Crystal  Symmetry  Case  Theory  Remark  Result  measured
CaF2  Fm-3m  -  WC  -  wavenumber of the lowest-lying optical phonon at the Brillouin zone centre (negative if imaginary) 249.6 cm⁻¹  -
TlAlH4  P4/mmm  -  PBE  -  ΔE relative to I4/mcm 2.34 meV/atom  -
cubic perovskite LaAlO3  -  +3% uniaxial strain along [110]  PBEsol  -  ρ 6.508 g/cm³; ⟨d_NN⟩ 2.044 angstrom; distance from lanthanum to the closest atom in its first coordination shell 2.659 angstrom; maximum first-shell La–neighbour separation r_max 2.747 angstrom; average transverse strain -0.608 %  unstrained LaAlO3 (rhombohedral perovskite, R-3c): density = 6.51 g/cm³
NaCuHfSe3  Pnma  +2.4% uniaxial strain along [001]  PBEsol  -  a 13.34 angstrom; length of lattice vector b 3.780 angstrom; c 10.40 angstrom; ρ 6.362 g/cm³; ⟨d_NN⟩ 2.595 angstrom; distance from selenium to the closest atom in its first coordination shell 2.425 angstrom  NaCuHfSe3 (Pnma): a = 13.46, b = 3.828, c = 10.247 Å (diffraction, on the paper's own axes)
Si5C  I-4m2  +1% uniaxial strain along [001]  optB88-vdW  -  volume per atom 16.8 Å3/atom  -
Hf2CH  R-3m  -  r²SCAN  -  DOS within ~0.2 eV of E_F 0.482 states/eV per atom; average electron speed at the Fermi level 4.467 10⁵ m/s  -
NaPbMnF6  P321  -  PBE+U  -  magnetization M 0.44 μB/atom  -
CuTiO2  R-3m  -  CHGNet 0.3.0 (machine-learned potential)  -  wavenumber of the lowest-lying optical phonon at the Brillouin zone centre (negative if imaginary) 105.6 cm⁻¹  -
RbNiFeAs2  I-4m2  -  PBEsol  doubtful: it includes the strain energy of another functional's geometry  E_form -0.36 eV atom⁻¹  -
Sn3GeSi2N8  Pm  -1.2% biaxial strain in the (001) plane  PBEsol  -  volume per atom 13.0 Å3/atom  -
orthorhombic tridymite (SiO2)  C222_1  -  r²SCAN  -  electron effective mass m* 0.55 m₀  SiO2 (amorphous): electron mass = 0.5 m_e (film, tunnelling effective mass, thermally grown thin oxide, Fowler-Nordheim tunnelling)
BaMnSb2  I4/mmm  at 4 GPa  r²SCAN  -  a 4.372 angstrom; c 23.85 angstrom; ρ 6.350 g/cm³; ⟨d_NN⟩ 3.005 angstrom; distance from manganese to the closest atom in its first coordination shell 2.721 angstrom; maximum first-shell Mn–neighbour separation r_max 2.721 angstrom  BaMnSb2 (D023, I4/mmm) at ambient pressure: a = 4.53, c = 24.34 Å
Na2SeO  P-6m2  -  PBE  -  theoretical electronic band gap 0.35 eV  -
PdAg3  P-6m2  -  PBEsol  -  bulk elastic modulus 136 GPa  -
TaTi3C4  P-43m  -  PET-OMat-S (machine-learned potential)  -  wavenumber of the lowest-lying optical phonon at the Brillouin zone centre (negative if imaginary) 169.4 cm⁻¹  -
TiS2  P-3m1  +3% biaxial strain in the (0001) plane, other dimensions held  PBE+D3(BJ)  -  wavenumber of the lowest-lying optical phonon at the Brillouin zone centre (negative if imaginary) 130.9 cm⁻¹  -